Computed values

formula, symmetry, case, theory, computed VBM–CBM gap [eV], expt.
cadmium tin oxide (CdSnO2), P4mm, at p = 1.5 GPa, LDA, 0.2, -
In3GaTe2Se2, C2, -1.6% uniaxial strain along [001], HSE06, 0.7, -
lutetium gallium aluminum oxide (LuGa2AlO6), R3, -, WC, 3.3, -
S2SeZn3, P3m1, at p = 1.5 GPa, GW (G₀W₀@PBE), 2.5, -
ordered Sn0.1Si0.4Ge0.5, I-4, +0.8% strain applied along the [001] axis, r2SCAN, 0.7, -
MoS2TaTe2, P3m1, at p = 1 GPa, PBE+D3(BJ), 0.0, -
CuGaSeTe, I212121, -, HSE06, 1.2, "CuGaSeTe (I-42d): band gap = 1.5 eV (film, optical transmittance and reflectance)"
Ga5PAs4, I-4, -, PBE, 0.4, "GaP0.2As0.8 (alloy, F-43m): band gap = 1.67 eV (polycrystal, 1e+17 carriers per cm³, 300 K, direct, electroreflectance)"
ordered Ge0.5Si0.5O2, C2, -, PBEsol, 4.0, -
HSeY, P-6m2, -, LDA, 1.3, -
cubic perovskite lead metastannate, -, "at 4 GPa, starting from the Pm-3m structure", GW (G₀W₀@PBE), 3.1, "PbSnO3 (Fd-3m) at ambient pressure: band gap = 2.8 eV (powder, UV-vis diffuse reflectance)"
calcium magnesium telluride (CaMgTe2), P3m1, (0001)-plane biaxial strain: +1.2%, PBE0@PBE, 3.7, -
ordered Ge0.75Si0.25O2, C2, (001)-plane biaxial strain: +1%, HSE06@PBE, 5.8, -
lutetium aluminum oxide (LuAl3O6), R3, -, HSE06@PBE, 6.7, -
ordered In0.5Sc0.25Al0.25N, Cm, -1% strain applied along the [100] axis, PBE, 1.3, -
ordered AlAs0.25Sb0.75, Amm2, -, HSE06, 1.1, -